{"formula": "Bi2Se2Te", "sg": "I4/mmm", "xc": "HISS", "computed band gap [eV]": 0.0, "expt.": "Bi2Se2Te (alloy, R-3m): band gap 0.25 eV (ARPES at 10-80 K)"}